InVC2 [P3m1, trigonal], neutral lithium at an interstitial site (Li_i), 36 atoms/cell by r2SCAN (remark: doubtful: the moment doesn't fit the electron count, so bands are partly filled on this k-mesh) -> net spin magnetic moment per cell 0.555 μB, maximum spin magnetic moment on a single atom 0.092 μB
NbW3Se8 [Pmm2, orthorhombic], neutral vacant selenium site (VSe) (site 1 of 4), 24 atoms/cell by PBE+D3(BJ) -> average DOS within approximately ±0.4 eV of the Fermi level 0.311 states/eV per atom
thiospinel nickel cobalt sulfide by LDA -> formation energy -0.73 eV/atom
orthorhombic platinum silicide [Pnma, orthorhombic] by PBEsol -> volume 14.9 Å^3/atom; vs measured: volume 14.79 Å³/atom (diffraction)
sodium zinc antimonide(100) surface [P4/nmm, tetragonal], 8.8 Å thick film by r2SCAN -> nearest-neighbor distance averaged over all atoms 2.820 Å, z_max − z_min of the slab's atomic positions 6.824 Å, shortest interatomic distance d_min 2.604 Å
AuPS4 [I-4, tetragonal], mercury replacing gold (HgAu), 1 of 4 replaced by PBE -> calculated largest eigenvalue gap in the neighborhood of the Fermi level 0.878 eV, calculated occupied-unoccupied gap 0.000 eV
ordered AlSe0.5S0.5 [R3m, rhombohedral], nanosheet, 1 monolayer by PBE+D3(BJ) -> conduction band minimum below the vacuum level 3.94 eV
ZrNi4As2 [P4_2/mnm, tetragonal] by SevenNet-0 (machine-learned potential) -> formation energy -0.55 eV/atom
GaAl5N6(10-10) surface [P31m, trigonal], 9.4 Å thick film by PET-MAD-S 1.6 (machine-learned potential) -> E_surf 2.46 J m⁻²
TiSSe [P-3m1, trigonal], nanosheet, 1 monolayer by PET-MAD-S 1.6 (machine-learned potential) (remark: doubtful: it includes the strain energy of another functional's geometry) -> energy of cleavage 0.02 J m⁻²
ThPt2 [Fd-3m, cubic], lanthanum replacing thorium (LaTh), 1 of 8 replaced by r2SCAN -> energy of substitution -0.24 eV
Ge3Si3N8 [R3], neutral Ge vacancy, 28-atom cell by vdW-DF-cx -> net spin magnetic moment per cell 4 μB, maximum spin magnetic moment on a single atom 0.506 μB
ordered Hf0.5Zr0.5GeO4 [I-4, tetragonal] by r2SCAN -> calculated largest eigenvalue gap in the neighborhood of the Fermi level 4.686 eV, calculated occupied-unoccupied gap 4.686 eV
2H-tungsten disulfide [P6_3/mmc, hexagonal], nanosheet, 2-layer by revTPSS -> calculated minimum direct band gap 1.839 eV; vs measured: WS2 (P63/mmc): smallest direct gap 1.97 eV (roughly, as the A exciton's energy, at an unstated temperature, by spectroscopic ellipsometry, on exfoliated multilayer flakes)
GaAl2NP2 [I-4m2, tetragonal] by HSE06@PBE -> calculated electronic band gap 1.15 eV
BPC2(110) surface [P222_1, orthorhombic], 14.3 Å thick film by PBEsol -> conduction band minimum below the vacuum level 4.68 eV
MoNiAl4 [I4/mmm, tetragonal] by PBEsol (remark: doubtful) -> average DOS within approximately ±0.4 eV of the Fermi level 0.363 states/eV per atom
chalcopyrite zinc germanium phosphide, neutral vacant phosphorus site (VP), vs. pure elements, 32 atoms/cell by r2SCAN -> energy of formation 2.29 eV
PdAl2, film, in (111) orientation,, ~14 Å thick, outermost Al replaced by Sc by rev-vdW-DF2 -> WF 3.02 eV
CoCuRh4O8 [F-43m] by PBEsol (remark: doubtful) -> average DOS within approximately ±0.4 eV of the Fermi level 0.452 states/eV per atom, spin polarization P close to the Fermi level -36.17 %
ordered In0.5Ga0.5N [P4/mmm, tetragonal] by PW91 -> calculated electronic band gap 0.00 eV; vs measured: In0.5Ga0.5N (alloy, wurtzite, P63mc): band gap 1.75 eV (film, 295 K, optical absorption)
W3Cr2MoN6 [R3] by PET-OMat-S (machine-learned potential) -> formation energy -0.40 eV/atom
In2ScGaO6 [R3, rhombohedral] by PBEsol -> incompressibility 179 GPa
alpha-quartz SiO2 [P3121], (0001) surface, 12.7 Å film by PBEsol -> E_surf 2.40 J m⁻²; vs measured: SiO2 (quartz, P3121): mean surface energy 0.78 J/m² (powder)